DFT results

| formula | space group | system | method | V/N [Å³/atom] | lab value |
|---|---|---|---|---|---|
| La2BrF7 | Cm | - | r²SCAN+rVV10 | 15.3 | - |
| Bi2PoSe2 | R-3m | - | r²SCAN+rVV10 | 31.7 | - |
| AgBa3ClS3 | R3m | - | DFT-r2SCAN | 31.4 | - |
| Cl6Cs2SbTl | Fm-3m | - | DFT-HSE06 | 37.3 | - |
| AcBO3 | P21/m | - | DFT-r2SCAN | 14.0 | - |
| AgBe2Te4Tl | I-4 | - | DFT-r2SCAN | 28.1 | - |
| AsK2S3Tl | P213 | - | r²SCAN+rVV10 | 28.5 | - |
| As2Au3Ca3Pb | P-62m | - | DFT-r2SCAN | 22.5 | - |
| BiCl4Li | I41/a | - | r²SCAN+rVV10 | 23.3 | - |
| Cl2Se3Si2 | Amm2 | - | rev-vdW-DF2 | 26.1 | - |
| BeZrF6 | Fm-3m | - | DFT-r2SCAN | 13.2 | - |
| RbVCl3F3 | P1 | no spin | r²SCAN+rVV10 | 21.0 | - |
| 2H-WSe2 | P63/mmc | - | r²SCAN+D4 | 20.8 | volume 20.26 Å³/atom (diffraction) |
| Br2ClK | P21/m | - | DFT-r2SCAN | 35.9 | - |
| HHfZr | Cmme | - | DFT-r2SCAN | 16.4 | - |
| thallous selenite | P321 | - | r²SCAN+rVV10 | 20.0 | - |
| ScZrZn2 | Fm-3m | - | DFT-PBEsol | 17.9 | - |
| Ag2CsHg2La | P-3m1 | - | DFT-r2SCAN | 32.1 | - |
| indium pyrosilicate | C2/m | - | DFT-r2SCAN | 12.0 | volume 11.89 Å³/atom (300 K, diffraction) |
| OsSn2 | Fm-3m | - | DFT-r2SCAN | 21.5 | - |
| B5CRb | P4mm | - | DFT-r2SCAN | 10.4 | - |
| potassium iodate | R3c | - | DFT-r2SCAN | 17.8 | KIO3 (P1): volume 17.76 Å³/atom (diffraction) |
| caesium hexafluorobismuthate | R-3 | - | DFT-r2SCAN | 18.7 | volume 18.78 Å³/atom (diffraction) |
| AuLuPt2 | P4/mmm | - | DFT-r2SCAN | 17.2 | - |